Within DFT (PBEsol), BaSrZr2O6 (space group I-42m) is found to have an average volume per atom of 14.1 Å^3/atom.
monoclinic ordered Sn0.25Ge0.125Si0.625 (space group Pm) (+3% biaxial strain in the (100) plane) was studied in GFN1-xTB (tight binding), where its strain energy per atom equals 18.31 meV per atom and its direction-averaged in-plane stress σip (positive for tension) equals 3.761 GPa.
trigonal CGe3Si2 (space group P3m1) was studied in revPBE, where its mean density of states in a window of roughly ±0.2 eV centred on EF equals 0.078 states/eV per atom.
hexagonal NiSe (space group P63/mmc) (-2% biaxial strain in the (11-20) plane) was studied in DFT (LDA), where its lattice parameter along the a axis equals 3.590 angstrom, its c equals 4.940 angstrom, its mass per unit volume equals 8.115 g cm⁻³, its average distance from each atom to its closest neighbor equals 2.400 angstrom, its shortest Ni–neighbor distance in the first coordination shell equals 2.400 angstrom and its maximum distance from Ni to its first-shell neighbors equals 2.470 angstrom. As measured, unstrained NiSe (P63/mmc) has a = 3.658, c = 5.354 Å (diffraction). As measured, unstrained NiSe (hexagonal, P63/mmc) has a density of 7.2 g/cm³ (298 K).
Within DFT (LDA), monoclinic GeN4Si2 (space group P21/m) (-1% uniaxial strain along [100]) is found to have a maximum distance from Ge to its first-shell neighbors of 1.836 angstrom and an average Poisson strain of 0.285 %.
Within DFT (r2SCAN), wurtzite ZnSe (space group P63mc) is found to have an average volume per atom of 22.6 Å^3/atom. As measured, ZnSe (P63mc) has a volume of 22.39 Å³/atom (diffraction).
InGaPAs (space group Cm) (-1.5% biaxial strain in the (001) plane) was studied in DFT (PBE), where its lattice parameter along the a axis equals 13.52 angstrom, its unit-cell edge length b equals 4.065 angstrom, its c equals 7.237 angstrom, its mass per unit volume equals 4.913 g cm⁻³, its average distance from each atom to its closest neighbor equals 2.454 angstrom and its shortest In–neighbor distance in the first coordination shell equals 2.553 angstrom.
In4N3Cl3 (space group Cm) was studied in PET-MAD-S 1.6+D3(BJ) (machine-learned potential), where its average volume per atom equals 20.4 Å^3/atom.
Within DFT (PBE), rhombohedral AlB3N4 (space group R3m) is found to have an ε(0) of 8.7.
Within GFN1-xTB (tight binding), tetragonal CGeSi2 (space group P-4m2) (+2% biaxial strain in the (001) plane) (remark: without LO-TO splitting) is found to have a highest phonon wavenumber at q = 0 (without LO–TO splitting) of 468 1/cm.
Within DFT (PBEsol), tetragonal CoCu2 (space group I4/mmm) (+1% biaxial strain in the (110) plane) is found to have an out-of-plane strain normal to (110) of -1.486 %.
Within DFT (LDA), rhombohedral Br2Ni (space group R-3m) is found to have a largest atomic spin magnetic moment of 0.000 μB, a polycrystalline shear modulus in the Voigt-Reuss-Hill approximation of 15.99 GPa, an isotropic Young's modulus in the Voigt–Reuss–Hill (VRH) scheme of 41.45 GPa, a stiffness matrix element C11 of 94.89 GPa, a stiffness matrix element C12 of 30.01 GPa and a stiffness matrix element C13 of 14.72 GPa. Experiment gives Br2Ni (R-3m) an ordered moment of 2 μB (for Ni).
Within SevenNet-l3i5 (machine-learned potential), AgCrO2 (space group C2/m) (-0.75% biaxial strain in the (010) plane) is found to have an average volume per atom of 12.6 Å^3/atom. As measured, unstrained AgCrO2 (R-3m) has a volume of 11.90 Å³/atom (diffraction).
monoclinic Al6AsP2Sb3 (space group Cm) (-1.6% uniaxial strain along [001]) was studied in DFT (PBE), where its maximum distance from P to its first-shell neighbors equals 2.481 angstrom and its average Poisson strain equals 0.407 %.
tetragonal Cr2Tl (space group I4/mmm) (-1.5% biaxial strain in the (001) plane) was studied in DFT (PBE), where its average volume per atom equals 15.2 Å^3/atom.
Within DFT (PBE), roquesite (CuInS2) is found to have a lattice parameter along the a axis of 5.578 angstrom, a c of 11.24 angstrom, a mass per unit volume of 4.606 g cm⁻³ and an average distance from each atom to its closest neighbor of 2.378 angstrom. Measurements on CuInS2 (I-42d) find a = 5.51, c = 11.05 Å (roquesite) and a density of 4.75 g/cm³ (chalcopyrite).
Within DFT (r2SCAN), TaP (space group I41md) (-1.6% uniaxial strain along [100]) is found to have a lowest optical-branch frequency at the BZ center (negative for an imaginary mode) of 141.2 1/cm.
Within DFT (r2SCAN), hexagonal CdS (space group P63mc) is found to have a lowest optical-branch frequency at the BZ center (negative for an imaginary mode) of 33.42 1/cm.
rhombohedral ordered AlP0.5As0.5 (space group R3m) was studied in SevenNet-l3i5+D3(BJ) (machine-learned potential), where its formation energy per atom equals -0.52 eV/atom.
Within DFT (PBE), a 2D sheet of BrLi is found to have an electron affinity χ of 1.89 eV.
Within DFT (PBE), rhombohedral Fe6NdTe8 (space group R-3) is found to have an average volume per atom of 22.6 Å^3/atom.
Within MACE-MPA-0 (machine-learned potential), NiAs-type BiNi is found to have a formation energy per atom of -0.04 eV/atom. In experiments on it, the formation enthalpy is -1.85 kcal/mol (298 K).
Within DFT (PBEsol), monoclinic Al6S7 (space group P21/m) is found to have an average volume per atom of 17.8 Å^3/atom.
Within HSE06@PBE, LiCaN (space group Pnma) (+2% biaxial strain in the (001) plane, other dimensions held) is found to have a calculated minimum vertical band gap of 2.406 eV.